Simulation summary

With r²SCAN, we obtain for monoclinic Si3C4 (C2/m) a density of 3.147 g/cm³, a mean distance to the nearest neighbour of 1.713 Å, a lattice constant a of 13.22 Å, a lattice constant b of 3.015 Å, a lattice constant c of 7.598 Å and a β of the conventional cell of 112.8 °.
Calculations on trigonal RbNaMoF6 (P312) with vdW-DF2 yield a calculated band gap of 0.00 eV.
Calculations on rhombohedral Be2Cd3S4Te (R3m) with PET-OMat-S (machine-learned potential) yield a lowest optical phonon at the zone centre (negative if imaginary) of 31.58 cm⁻¹.
With GGA-PBEsol, we obtain for orthorhombic Ti3V2Hf3 (Immm) (at p = 4 GPa) a density of states within about 0.2 eV of the Fermi level of 1.733 states/eV per atom.
Calculations on orthorhombic Ni5Cu7 (Cmmm) with r²SCAN (remark: doubtful) yield an energy of formation of 0.04 eV/atom.
With r²SCAN, we obtain for cubic CdAg3 (Pm-3m) a bulk modulus of 96 GPa.
With HISS+SOC, we obtain for orthorhombic TaV2Ni6Hg3 (Cmmm) (in the TaV2Ni6Zn3 lattice) a density of states within about 0.4 eV of the Fermi level of 0.400 states/eV per atom.
Calculations on trigonal Co2AlGa2 (P-3m1) with MACE-MPA-0 (machine-learned potential) yield a lowest optical phonon at the zone centre (negative if imaginary) of 130.1 cm⁻¹.
With SCAN, we obtain for tetragonal FeNi6Ge (P4/mmm) (-0.8% uniaxial deformation along [001]) a density of states within about 0.2 eV of the Fermi level of 0.558 states/eV per atom, a spin polarisation near the Fermi level of -51.90 % and a largest spin moment on one atom of 3.204 μB.
With MGGAC, we obtain for Zr2AuGa3 (R-3m) (+1.2% biaxial strain in the (11-20) plane) a calculated band gap of 0.00 eV.
Calculations on WTa2S4Se2 (P3m1) with r²SCAN yield a calculated band gap of 0.00 eV.
With HLE16, we obtain for trigonal Hf4ZrS6Se4 (P3m1) (at p = 1 GPa) a calculated band gap of 0.88 eV.
With GGA-PBEsol, we obtain for tetragonal BaRu2SbP (I4mm) a calculated band gap of 0.00 eV.
With HSE, we obtain for tetragonal Tl4CdHgSi2Se8 (P-42m) an onset of strong absorption (10 per μm) of 2.429 eV, a reflectance at 589 nm of 29.51 %, a refractive index at 589 nm of 3.372, a refractive index at 193 nm of 1.826 and an extinction coefficient at 193 nm of 1.994.
With HSE, we obtain for trigonal Na2SrMnP2O8 (P-3m1) (in the Na2BaMnP2O8 lattice) a net moment of 0.36 μB/atom.
With r²SCAN+D3(BJ), we obtain for rhombohedral Tl2O (R-3m) (-0.75% uniaxial deformation along [11-20]) a volume of 22.8 Å³/atom. As measured, unstrained Tl2O (R-3m) has a volume of 22.51 Å³/atom (diffraction).
With optB88-vdW, we obtain for rhombohedral InAlO3 (R3c) (-1.5% (0001) biaxial strain, out-of-plane dimension fixed) a mean electron mass of 0.32 m_e.
With GGA-PBEsol, we obtain for orthorhombic Ge3Si3C4 (Imm2) a density of states within about 0.2 eV of the Fermi level of 0.138 states/eV per atom.
Calculations on hexagonal Sr2PdLiAs2 (P-6m2) with GGA-PBEsol yield a density of states within about 0.2 eV of the Fermi level of 0.568 states/eV per atom.
Calculations on rutile VO2 (-1.2% uniaxial deformation along [110]) with r²SCAN yield a density of states within about 0.2 eV of the Fermi level of 0.458 states/eV per atom, a spin polarisation near the Fermi level of 100 %, a largest spin moment on one atom of 1.129 μB, an energy relative to the unstrained cell of 2.322 meV/atom and a uniaxial stress, positive in tension of -5.982 GPa.
With r²SCAN0, we obtain for Cd3Be5S4Se4 (P3m1) a calculated band gap of 2.63 eV.
With PBEsol+SOC, we obtain for rhombohedral Mg4Rh2PtAu (R-3m) a density of states within about 0.2 eV of the Fermi level of 0.177 states/eV per atom.
With evGW@r²SCAN, we obtain for monoclinic Ag6AsPS8 (Pm) a calculated smallest direct gap of 2.077 eV.
With PET-OMat-S (machine-learned potential), we obtain for orthorhombic BaPdSn2 (Cmcm) an energy of formation of -0.70 eV/atom.
With AM05, we obtain for tetragonal MoRuCu (I4mm) a volume of 13.4 Å³/atom.
Calculations on orthorhombic BaSrMg2Zn2N4 (Amm2) with r²SCAN yield a volume of 17.5 Å³/atom.
With HSE, we obtain for tetragonal Cu2GaAlS4 (I-4) a calculated band gap of 2.63 eV.
With PBEsol+U, we obtain for orthorhombic Cd5MgSTe5 (Pmm2) a mean electron mass of 0.08 m_e.
Calculations on wurtzite-stannite Cu2ZnSnS4 with r²SCAN+D3(BJ) yield a calculated smallest direct gap of 0.491 eV.
With r²SCAN, we obtain for ReIr3 (P63/mmc) a bulk modulus of 391 GPa.
Calculations on KTiTe2 (R3m) (on the lattice of KZrTe2) with DFT-LDA yield a density of states within about 0.2 eV of the Fermi level of 0.721 states/eV per atom, a mean Fermi velocity of 2.242 10⁵ m/s, a spin polarisation near the Fermi level of 16.29 % and a largest spin moment on one atom of 0.366 μB.
With PET-MAD-S 1.6 (machine-learned potential), we obtain for ScZr2Cu3Al3 (Amm2) an energy of formation of -0.49 eV/atom.